Computed values

Compound; Symmetry; System; measured; Method; Remark; Calculated smallest direct gap [eV]
rocksalt CaO; #225; at p = 4 GPa; CaO (NaCl structure, Fm-3m) at ambient pressure: smallest direct gap = 6.88 eV (2 K, at X); GW (G0W0 from LDA); -; 6.592
Pb2HfTiO6; R3m; -; -; DFT-PBE; -; 2.766
Ruddlesden-Popper O₄Sr₂Ti; -; -; -; DFT-HSE06; -; 3.614
BrCl₄Li₅; #139; -; -; HSE03; -; 7.156
cubic BaSnO3; Pm-3m; +1% uniaxial strain along [001], other dimensions held; unstrained BaSnO3 (cubic perovskite, Pm-3m): smallest direct gap = 3.1 eV (single crystal, optical transmission); HSE06@PBE; -; 2.810
As₂Ge₂Te₅; #164; at p = 0.5 GPa; -; HSE06@PBE; doubtful: the step to a band edge, which was taken from another method's bands, may not hold here; 0.538
GeSeTe₅V₃; #42; [010], [001] shear strain component = +1.5%; -; DFT-PBE; -; 0.448
GaAl2As2Sb; Cm; -; -; HSE06@PBE; -; 1.351
GeHfO₄; #65; -2.4% (010) biaxial strain, out-of-plane dimension fixed; -; HSE06@PBE; -; 3.809
orthorhombic Br₃CsPb; -; -; -; DFT-r2SCAN; -; 3.395
HfO₈Si₂Zr; #119; -0.8% [100] uniaxial strain; -; HSE06@PBE; -; 7.451
CPbSSi; -; 2D sheet; -; DFT-HSE06; -; 1.219
Al₃GaO₆; #146; -1% [0001] uniaxial strain; Al3GaO6 (alloy, R-3c): band gap = 7.88 eV (film, XPS energy-loss onset); PBE0@PBE; -; 7.067
Rb3BiSbCl9; P3m1; on the lattice of Cs3BiSbCl9; -; HSE06@PBE; -; 3.699
In4Ga3P7; R3m; -; -; MS2; -; 0.941
CaO₆SrTi₂; #123; -; -; DFT-PBE; -; 2.151
InO₆Sn₂Ta; #123; using the Pb₂InTaO₆ cell parameters; -; HSE06@PBE; -; 2.827
AlB₅P₆; #8; -0.8% [100] uniaxial strain; -; DFT-PBEsol; -; 1.257
baddeleyite-type O₂Ti; -; -; O2Ti (anatase, I41/amd): smallest direct gap = 3.5 eV; PBEsol0; -; 4.584
BiGaO₃; #194; -; -; vdW-DF2; -; 1.667
Ba₂O₆TiZr; #99; initial symmetry P4mm; -; HSEsol; -; 3.927
CdMgSSe; #160; -; -; DFT-PBEsol; -; 1.117
TiGe; F-43m; -; -; DFT-HSE06; -; 0.578
O₆Si₂Sn; #21; using the GeSi₂O₆ cell parameters; -; HSE06@PBE; -; 5.219